Simulation summary

We ran PET-MAD-S 1.6 (machine-learned potential) on Ta5W [C2/m] and found that its E_form is -0.03 eV atom⁻¹.

When BaSr3O4 [Pm-3m] (at 6 GPa) is calculated with PET-MAD-S 1.6 (machine-learned potential), the mean atomic volume is 17.2 Å³ per atom.

We ran PBEsol on SrCaBi2O6 [R3] (-2.25% biaxial strain in the (10-10) plane, other dimensions held) and found that its frequency of the lowest Γ-point optical mode (negative values denote imaginary frequencies) is 99.06 1/cm, its average ε∞ is 5.141 and its directionally averaged long-wavelength refractive index is 2.267.

When SnSi3 [P-3m1, No. 164] (+3% uniaxial strain along [0001]) is calculated with PET-OMAD-S (machine-learned potential), the mean atomic volume is 23.7 Å³ per atom.

We ran PBEsol on KLi2Sb [Fm-3m] (remark: without LO-TO splitting) and found that its highest phonon wavenumber at q = 0 (without LO–TO splitting) is 256 1/cm.

When ZnTe (zinc telluride) [P6_3mc, No. 186] (at 1 GPa) is calculated with HSE06, the frequency of the lowest Γ-point optical mode (negative values denote imaginary frequencies) is 26.46 1/cm.

When VRhSb [F-43m, No. 216] (at 5 GPa) is calculated with HSE06 (remark: doubtful: the cells may be in different spin or electronic states, so their differences needn't come from the stated change; without LO-TO splitting), the highest phonon wavenumber at q = 0 (without LO–TO splitting) is 205 1/cm.

When cinnabar cadmium telluride [P3_121, No. 152] is calculated with PBEsol, the mean atomic volume is 30.3 Å³ per atom. Measurements on CdTe (F-43m) find a volume of 34.01 Å³/atom (diffraction).

When CsKPdCl4 [Pmmm, No. 47] is calculated with BEEF-vdW, the Hill shear modulus is 5.91 GPa, the Hill Young's modulus EH is 15.09 GPa, the Hill-averaged Poisson ratio is 0.276, the longitudinal wave velocity of the polycrystalline aggregate is 2.615 km/s and the transverse sound velocity vt of the polycrystalline aggregate is 1.454 km/s.

When CoBi2O6 [P-31m, No. 162] (+1.6% uniaxial strain along [0001]) is calculated with PBEsol (remark: doubtful: two programs disagree under PBEsol), the DOS near EF (about ±0.2 eV) is 0.480 states/eV per atom, the degree of spin polarisation around EF is -59.92 %, the maximum local spin moment is 2.368 μ_B and the uniaxial stress (tension positive) is 0.829 GPa.

We ran revTPSS on BaAs2Sb [C2/m, No. 12] and found that its calculated direct gap Eg,dir is 0.746 eV.

We ran HSE06 on TiRhCuGa [F-43m, No. 216] (+2.4% biaxial strain in the (111) plane, other dimensions held) and found that its calculated band gap is 0.00 eV.